Calculated properties

## monoclinic Sc2GeTe4 (space group C2/m), (40-1)-oriented surface
DFT-r2SCAN results
specific surface energy: 0.23 J/m2

## tetragonal Ba2MnO4 (space group I4/mmm)
DFT-r2SCAN results
theoretical density: 6.41 g/cm^3
decomposition energy (negative if stable): 30 meV per atom
atomization energy per atom: 5.32 eV atom⁻¹

## monoclinic CdZn2O3 (space group Cc), (010)-oriented surface
DFT-r2SCAN results
specific surface energy: 1.05 J/m2

## tetragonal CuGaCl4 (space group P-42c)
r2SCAN with independent particles and HSE06's gap, where absorption reaches 1 per μm results
remark: by direct transitions alone, 0.10 eV above the indirect gap
absorption onset (α = 1 μm⁻¹): 3.89 eV

## tetragonal HfCuGe2 (space group P4/nmm)
r2SCAN, for the best-conducting or the mean polarisation results
remark: above a zero of ε1 at 1.81 eV that is too damped to count
energy of the lowest-lying plasmon mode for the most conducting or the mean polarization: 18.10 eV

## orthorhombic Ag2Se3 (space group Fdd2)
r2SCAN+rVV10 results
mean atomic volume: 24.7 Å^3/atom

## trigonal BiGaTeO6 (space group P312)
Boltzmann equation in r2SCAN results
relative coherence contribution to the lattice thermal conductivity at 300 K (BTE, r2SCAN): 4.48 %
κ_ph anisotropy ratio (max/min, 300 K, r2SCAN-BTE): 1.27
minimum principal component of κ_ph(300 K) from the BTE at the r²SCAN level: 4.71 W/mK
⟨Γ/ω⟩ (phonon BTE, r2SCAN, 300 K): 1.64 %
isotropic average of the lattice thermal conductivity tensor at 300 K (Boltzmann transport, r2SCAN meta-GGA): 5.54 W/mK
average lattice thermal conductivity at 300 K for a grain size of 20 nm (r2SCAN): 2.76 W/mK

## Zr2TiN (space group Immm)
DFT-r2SCAN results
theoretical density: 5.99 g/cm^3
decomposition energy (negative if stable): 31 meV per atom
atomization energy per atom: 6.25 eV atom⁻¹
DOS at E_F: 0.60 per eV per atom

## tetragonal Ba5OS4 (space group I4)
rev-vdW-DF2 results
mean atomic volume: 30.3 Å^3/atom

## Ca7Mo4O19 (space group C2/m)
DFT-HSE06 results
formation energy from the elements: -2.53 eV atom⁻¹

## AgBiW2O8 (space group C2/m), gap: HSE06, wavelength: 589, thickness: 500
r2SCAN with spin-orbit coupling, by independent particles and with the shift to HSE06's gap, where absorption reaches 1 per μm results
remark: by direct transitions alone, 0.15 eV above the indirect gap
absorption onset (α = 1 μm⁻¹) with SOC: 3.57 eV

## monoclinic TlSr2BiO6 (space group C2/m)
DFT-r2SCAN results
magnetization M: 0.00 μB/atom

## Y3IrO7 (space group Cmcm)
DFT-r2SCAN results
incompressibility: 177 GPa

## tetragonal CaRu2As2 (space group I4/mmm)
DFT-r2SCAN results
magnetization M: 0.00 μB/atom

## Ni3Mo2O8(TeO3) (space group C2/m)
DFT-r2SCAN results
mean atomic volume: 12.0 Å^3/atom
measured: volume = 12.08 Å³/atom (293 K, diffraction)

## cubic Cd6MnO8 (space group Fm-3m)
r2SCAN+U results
mean atomic volume: 13.2 Å^3/atom

## triclinic FeVO4
r2SCAN+U results
shear modulus G: 43 GPa
Young modulus: 113 GPa

## Y2Ir2Sn (space group P4/mbm)
r2SCAN+rVV10 results
theoretical density: 10.69 g/cm^3
decomposition energy (negative if stable): 152 meV per atom
atomization energy per atom: 6.22 eV atom⁻¹
DOS at E_F: 0.59 per eV per atom

## tetragonal CuNiMnO4 (space group P4122)
r2SCAN+U results
maximum local moment m_max: 2.66 μB
saturation magnetisation μ_0M_s: 0.66 T
energy advantage of parallel spin alignment over the best alternative arrangement: 4 meV per magnetic atom

## cubic Sc3MgN (space group Pm-3m)
DFT-r2SCAN results
Fermi velocity (RMS average): 1.13 10⁵ m/s
plasma energy along the a direction: 1.24 eV
Drude plasma frequency for E ∥ b: 1.24 eV
plasma frequency for light polarized along c: 1.24 eV

## orthorhombic Sc2W3O12
HSE06, of the electrons alone, at long wavelengths results
birefringence Δn: 0.020
refraction index: 1.676

## tetragonal CaCu4As3 (space group P4/mmm)
DFT-r2SCAN results
theoretical density: 6.46 g/cm^3
decomposition energy (negative if stable): 18 meV per atom
atomization energy per atom: 3.64 eV atom⁻¹
DOS at E_F: 0.26 per eV per atom

## L12 Ni3Al
DFT-r2SCAN results
maximum local moment m_max: 0.36 μB
saturation magnetisation μ_0M_s: 0.24 T
absolute spin polarisation at the Fermi level: 60 %
energy advantage of parallel spin alignment over the best alternative arrangement: 27 meV per magnetic atom
measured: ordered moment = 0.075 μB (cubic Cu3Au type (L1_2), for Ni, magnetisation), saturation moment per atom = 0.0575 μB (L12)

## orthorhombic Zr3Bi2Sb (space group Cmcm)
r2SCAN+rVV10 results
shear modulus G: 59 GPa
Young modulus: 148 GPa